Simulation summary

formula  space group  case  theory  result  measured
alpha-aluminium fluoride  R-3c, no. 167  +0.75% shear strain between [1-100] and [11-20]  HSE06@PBE  calculated band gap 10.25 eV  unstrained AlF3 (R-3c): band gap = 11.0 eV (approximate value)
Cd3SeTe2  C222  -1.5% biaxial strain in the (100) plane  GGA-PBE  volume 29.6 Å³/atom  -
HgZnS2  P63mc, no. 186  -  GGA-PBE  electron effective mass 0.06 m_e  -
6H-silicon carbide  -  -  Tersoff (force field)  volume 9.8 Å³/atom  volume = 10.36 Å³/atom (6-layer polytype, diffraction)
BaSrHfTiO6  F-43m  -2.25% biaxial strain in the (001) plane, other dimensions held  r2SCANh  calculated smallest direct gap 3.885 eV  -
NiAs-type CrTe  P63/mmc  spins alternating (10-10) planes  LDA  density of states within about 0.4 eV of the Fermi level 0.753 states/eV per atom; largest spin moment on one atom 3.133 μB  CrTe (NiAs type, P63/mmc): ordered moment = 2.45 μB (for Cr)
GaTaC2  P63mc, no. 186  -  r²SCAN  volume 13.6 Å³/atom  -
Ti4SSe7  -  atomically thin sheet, on the lattice of Sn4SSe7  r²SCAN  ionization potential 6.11 eV  -